Calculated properties

Crystal  Space group  Case  expt.  Method  Remark  Result
triclinic Ga<sub>8</sub>Te<sub>3</sub>Se<sub>4</sub>S  P1, no. 1  Br dopant on a Te site (site 1 of 3), 1 in 6  -  rVV10  -  cell parameter a 3.949 Å; length of lattice vector b 6.850 Å; lattice parameter c 16.75 Å; mean dopant-site bond length (CN = 3) 2.728 Å; relative variation of the volume per atom -0.268 %
orthorhombic Pt<sub>3</sub>Ge<sub>2</sub>  Cmcm, no. 63  Re dopant on a Pt site (10-fold site), 8.33% Re  -  r2SCAN  -  cell parameter a 3.478 Å; length of lattice vector b 12.15 Å; lattice parameter c 7.635 Å; mean dopant-site bond length (CN = 10) 2.734 Å; relative variation of the volume per atom -0.352 %
Mg3Ni2In2  R-3m  -  -  r2SCAN  -  cell parameter a 4.504 Å; lattice parameter c 21.02 Å
tetragonal YRhInGa<sub>4</sub>  P4/mmm, no. 123  -  -  r2SCAN  -  cell parameter a 4.396 Å; lattice parameter c 6.834 Å
monoclinic CaY<sub>2</sub>HfP<sub>4</sub>  P2/m, no. 10  -  -  r2SCAN  -  cell parameter a 6.794 Å; length of lattice vector b 3.939 Å; lattice parameter c 6.878 Å
rhombohedral GeAs<sub>2</sub>Te<sub>4</sub>  R-3m, no. 166  P dopant on a Ge site, 1 in 4  -  r²SCAN+rVV10  -  cell parameter a 4.092 Å; mean dopant-site bond length (CN = 6) 2.936 Å; relative variation of the volume per atom 0.307 %
monoclinic Ta<sub>2</sub>RuSi<sub>2</sub>  C2/m, no. 12  Zr dopant on a Ta site (10-fold site), 1 in 12  -  r2SCAN  -  cell parameter a 9.797 Å; length of lattice vector b 3.866 Å; lattice parameter c 9.093 Å; mean dopant-site bond length (CN = 10) 2.808 Å; relative variation of the volume per atom 0.930 %
SrRuZnP  P4/nmm  -  -  r2SCAN  -  cell parameter a 3.969 Å; lattice parameter c 11.21 Å
rhombohedral Rb<sub>3</sub>ScBr<sub>6</sub>  R-3, no. 148  -  -  r2SCAN  -  cell parameter a 8.410 Å; lattice parameter c 18.95 Å
Ag2SnTe3  Cc  Se substituting for Te (site 3 of 3), 1 in 18  -  r2SCAN  -  cell parameter a 7.806 Å; length of lattice vector b 13.72 Å; lattice parameter c 7.851 Å; mean dopant-site bond length (CN = 4) 2.632 Å; relative variation of the volume per atom -1.034 %
tetragonal GeSi<sub>4</sub>  I-4m2, no. 119  As dopant on a Si site (site 4 of 5), 12.5% As  -  r2SCAN  -  cell parameter a 3.910 Å; lattice parameter c 27.35 Å; mean dopant-site bond length (CN = 4) 2.439 Å; relative variation of the volume per atom 1.443 %
rhombohedral SrNiSi<sub>2</sub>  R-3m, no. 166  Sb dopant on a Si site, 1 in 16  -  r2SCAN  -  cell parameter a 3.928 Å; lattice parameter c 17.32 Å; mean dopant-site bond length (CN = 6) 2.662 Å; relative variation of the volume per atom 1.835 %
monoclinic Ag<sub>5</sub>Cu<sub>3</sub>  C2/m, no. 12  Mn dopant on a Cu site (12-fold site), 1 in 9  -  r2SCAN  -  cell parameter a 9.465 Å; length of lattice vector b 2.861 Å; lattice parameter c 9.395 Å; mean dopant-site bond length (CN = 12) 2.717 Å; relative variation of the volume per atom 1.211 %
MnPdO4  C2/m  -  -  r²SCAN+rVV10  not the ground state  cell parameter a 10.03 Å; length of lattice vector b 2.933 Å; lattice parameter c 5.121 Å
monoclinic Al<sub>3</sub>P<sub>2</sub>As  P2<sub>1</sub>, no. 4  Si dopant on a P site (site 2 of 2), 1 in 16  -  r2SCAN  -  cell parameter a 3.920 Å; length of lattice vector b 6.462 Å; lattice parameter c 10.35 Å; mean dopant-site bond length (CN = 4) 2.433 Å; relative variation of the volume per atom 0.551 %
orthorhombic Mg<sub>14</sub>NiSn  Amm2, no. 38  -  -  r2SCAN  -  cell parameter a 9.982 Å; length of lattice vector b 6.313 Å; lattice parameter c 10.79 Å
corundum-type indium(III) oxide  -  Cu dopant on an In site, 6.25% Cu  -  HSE06  -  cell parameter a 5.462 Å; lattice parameter c 14.49 Å; mean dopant-site bond length (CN = 6) 2.053 Å; relative variation of the volume per atom -1.606 %
BaNiSn  P213  -  -  r2SCAN  -  cell parameter a 6.937 Å; D<sub>calc</sub> 6.263 g cm⁻³; average distance from each atom to its closest neighbor 2.689 Å; shortest interatomic distance 2.493 Å
ZnP2  Pna21  As substituting for P (site 1 of 2), 1 in 16  -  r2SCAN  -  cell parameter a 9.245 Å; length of lattice vector b 5.130 Å; lattice parameter c 5.029 Å; mean dopant-site bond length (CN = 4) 2.375 Å; relative variation of the volume per atom 1.054 %
TaN  P-62m  Bi substituting for Ta (6-fold site), 1 in 18  -  r2SCAN  -  cell parameter a 5.252 Å; lattice parameter c 2.955 Å; mean dopant-site bond length (CN = 6) 2.363 Å; relative variation of the volume per atom 3.077 %
tetragonal Ca<sub>2</sub>Ir<sub>4</sub>ZnSi<sub>3</sub>  P-4m2, no. 115  -  -  r2SCAN  -  cell parameter a 4.127 Å; lattice parameter c 9.950 Å
rhombohedral Si<sub>7</sub>CGe<sub>6</sub>  R3, no. 146  -  -  r2SCAN  -  cell parameter a 10.01 Å; lattice parameter c 9.294 Å
FeCo2Pd2  P-1  -  -  PBEsol  -  cell parameter a 2.632 Å; length of lattice vector b 4.482 Å; lattice parameter c 5.759 Å; D<sub>calc</sub> 10.33 g cm⁻³; average distance from each atom to its closest neighbor 2.485 Å; average distance between Pd and its 12 nearest neighbours 2.641 Å
rhombohedral HgZnSeTe  R3m, no. 160  -  -  r2SCAN  -  cell parameter a 4.348 Å; lattice parameter c 42.51 Å
orthorhombic RbPO<sub>2</sub>H<sub>2</sub>  Pnma, no. 62  -  a = 7.984, b = 6.368, c = 7.575 Å (298 K, diffraction, on the paper's own axes)  r2SCAN  -  cell parameter a 7.895 Å; length of lattice vector b 6.446 Å; lattice parameter c 7.534 Å
orthorhombic Mg<sub>2</sub>LaNbN<sub>4</sub>  Pmn2<sub>1</sub>, no. 31  Ce dopant on a La site, 1 in 4  -  PBEsol  -  cell parameter a 7.340 Å; length of lattice vector b 5.971 Å; lattice parameter c 5.389 Å; mean dopant-site bond length (CN = 4) 2.344 Å; relative variation of the volume per atom -0.448 %
triclinic BeCd<sub>3</sub>Zn<sub>2</sub>Te<sub>6</sub>  P1, no. 1  Li dopant on a Zn site (site 1 of 2), 1 in 4  -  r2SCAN  -  cell parameter a 4.320 Å; length of lattice vector b 7.315 Å; lattice parameter c 11.82 Å; mean dopant-site bond length (CN = 4) 2.700 Å; relative variation of the volume per atom -0.065 %
Mg3Y3PtPd2  P-62m  -  -  r2SCAN  -  cell parameter a 7.364 Å; lattice parameter c 4.130 Å; D<sub>calc</sub> 6.400 g cm⁻³; average distance from each atom to its closest neighbor 2.847 Å; shortest interatomic distance 2.732 Å
orthorhombic Ba<sub>2</sub>MgZn<sub>3</sub>Ga<sub>4</sub>  C222, no. 21  Au dopant on a Zn site (5-fold site), 1 in 9  -  r2SCAN  -  cell parameter a 6.387 Å; length of lattice vector b 6.407 Å; lattice parameter c 11.20 Å; mean dopant-site bond length (CN = 5) 2.695 Å; relative variation of the volume per atom 0.060 %
orthorhombic Zr<sub>4</sub>TaNb<sub>3</sub>N<sub>8</sub>  Amm2, no. 38  -  -  r2SCAN  -  cell parameter a 5.530 Å; length of lattice vector b 6.144 Å; lattice parameter c 10.65 Å
Zr3TiN  C2/m  -  -  r2SCAN  -  cell parameter a 7.494 Å; length of lattice vector b 9.956 Å; lattice parameter c 6.045 Å; D<sub>calc</sub> 6.082 g cm⁻³; average distance from each atom to its closest neighbor 2.169 Å; conventional-cell β 125.7 °
triclinic ZnCrPO<sub>5</sub>  P-1, no. 2  Au dopant on a Zn site, 1 in 4  -  HSE06  -  cell parameter a 5.284 Å; length of lattice vector b 5.387 Å; lattice parameter c 7.136 Å; mean dopant-site bond length (CN = 3) 2.192 Å; relative variation of the volume per atom -0.818 %